DFT results

When CaTiO3 [P4mm, tetragonal] (on the lattice of PbTiO3) is calculated with MACE-MPA-0+D3(BJ) (machine-learned potential) (remark: without LO-TO splitting), the top optical phonon is 723 cm-1.
When CuAu-I ordered InGaAs2 [P-4m2, tetragonal] is calculated with DFT (PBE) (remark: without LO-TO splitting), the top optical phonon is 224 cm-1.
When InGaSc2N4 [P-42m, tetragonal] (on the lattice of InGaAl2N4) is calculated with DFT (PBE) (remark: without LO-TO splitting), the top optical phonon is 733 cm-1.
We ran PET-OMAD-S (machine-learned potential) on a sheet of Ga2SeS (+4.5% biaxial strain in its plane) (remark: without LO-TO splitting) and found that its top optical phonon is 306 cm-1.
We ran PET-OMat-S (machine-learned potential) on AlBNAs [R3m, rhombohedral] (remark: without LO-TO splitting) and found that its top optical phonon is 833 cm-1.
When zinc-blende InP [F-43m] (+3.6% shear strain between [110] and [001]) is calculated with PET-OMAD-S (machine-learned potential) (remark: without LO-TO splitting), the top optical phonon is 299 cm-1. In the lab, unstrained InP (zinc blende (B3), F-43m) shows a highest zone-centre phonon of 306.9 cm⁻¹ (confocal micro-Raman).
We ran PBE+D3(BJ) on Nb2S3Se [P3m1, trigonal] (remark: without LO-TO splitting) and found that its top optical phonon is 387 cm-1.
When LiPbAlP2 [Pmmm, orthorhombic] is calculated with PET-OMAD-S (machine-learned potential) (remark: doubtful: it relaxed to a cell whose proportions differ from the given one's by over 8%; without LO-TO splitting), the top optical phonon is 451 cm-1.
We ran DFT (PBE) on InGa2AlO6 [Cm, monoclinic] (remark: without LO-TO splitting) and found that its top optical phonon is 715 cm-1.
When Mg2ZnO3 [Pmmm] (at 4.5 GPa) is calculated with DFT (PBEsol) (remark: without LO-TO splitting), the top optical phonon is 622 cm-1.
We ran DFT-LDA on Ga4PN3 [P-43m, cubic] (at 10 GPa) (remark: without LO-TO splitting) and found that its top optical phonon is 614 cm-1.
When cubic perovskite SrTiO3 (+1.5% uniaxial strain along [111], other dimensions held) is calculated with DFT-LDA (remark: without LO-TO splitting), the top optical phonon is 547 cm-1. Experiment gives unstrained SrTiO3 (cubic perovskite, Pm-3m) a highest zone-centre phonon of 544 cm⁻¹ (single crystal, 300 K, infrared ellipsometry).
We ran PET-OMat-S (machine-learned potential) on fluorite-type NiSi2 (+3.6% uniaxial strain along [001]) (remark: without LO-TO splitting) and found that its top optical phonon is 305 cm-1.
When NbP [I41md] is calculated with DFT (PBE) (remark: without LO-TO splitting), the top optical phonon is 385 cm-1. In the lab, it shows a highest zone-centre phonon of 391 cm⁻¹ (single crystal, Raman at room temperature).
When β-LiAl [Fd-3m] (+1% uniaxial strain along [001]) is calculated with DFT (PBE) (remark: without LO-TO splitting), the top optical phonon is 359 cm-1.
When Ba2SnPbO6 [P4/mmm, tetragonal] is calculated with SevenNet-0 (machine-learned potential) (remark: without LO-TO splitting), the top optical phonon is 593 cm-1.